Calculated properties

compound & space group & system & lab value & method & remark & result \\
\hline
TiMoGe2Si2 & C2 & - & - & DFT (PBE) & - & ρ 6.448 g/cc; mean NN distance 2.564 angstrom; a-axis length 4.810 angstrom; unit-cell parameter b 8.506 angstrom; lattice constant c 4.957 angstrom; interaxial angle β in the conventional cell 118.7 degrees \\
rhombohedral PbIn$_2$S$_2$Te$_2$ & R3m & - & - & r²SCAN+rVV10 & - & density of states N(E) averaged over approximately E$_F$ ± 0.2 eV 0.573 states/eV per atom \\
SrTaZn4Sb4 & P2/m & - & - & DFT (PBEsol) & - & volume 22.3 A^3/atom \\
hexagonal ordered W$_{0.5}$Mo$_{0.5}$Co$_3$ & P$\bar{6}$m2 & - & - & DFT (PBEsol) & - & formation energy -0.12 eV per atom \\
orthorhombic ordered Ta$_{0.5}$Nb$_{0.5}$P & Imm2 & - & - & rSCAN & doubtful: it includes the strain energy of another functional's geometry & formation energy -1.08 eV per atom \\
trigonal ordered Ge$_{0.5}$Si$_{0.5}$P & P3m1 & at 2 GPa & - & DFT-LDA & - & volume 21.2 A^3/atom \\
CdO & P63/mmc & - & - & PET-OMAD-S (machine-learned potential) & - & G$_H$ 25.46 GPa; Young's modulus (Voigt–Reuss–Hill average) 71.82 GPa; single-crystal elastic constant C11 177.0 GPa; single-crystal elastic constant C12 105.1 GPa; single-crystal elastic constant C13 94.03 GPa; single-crystal elastic constant C33 275.4 GPa \\
6H-SiC & - & P63mc configuration 2 prior to optimization & - & WC & doubtful: it includes the strain energy of another functional's geometry & ΔE relative to P63mc (form 1) -0.23 meV atom⁻¹ \\
hexagonal YZn$_5$ intermetallic & P6/mmm & - & - & AM05 & - & density of states N(E) averaged over approximately E$_F$ ± 0.2 eV 0.318 states/eV per atom \\
trigonal Ti$_4$Mo$_2$CN & P$\bar{3}$m1 & at 4 GPa & - & DFT (PBE) & - & a-axis length 2.918 angstrom; lattice constant c 14.21 angstrom; ρ 6.490 g/cc; mean NN distance 2.276 angstrom; shortest N–neighbor distance in the first coordination shell 2.070 angstrom; maximum first-shell N–neighbour separation r$_{max}$ 2.070 angstrom \\
Ni & - & - & volume = 10.94 Å³/atom (293 K, diffraction) & AM05 & - & volume 10.3 A^3/atom \\
monoclinic bismuth bromide BiBr & C2/m & lattice fixed to that of BiI & - & r²SCAN+D3(BJ) & - & hole effective mass (harmonic mean over directions) 0.835 m_e \\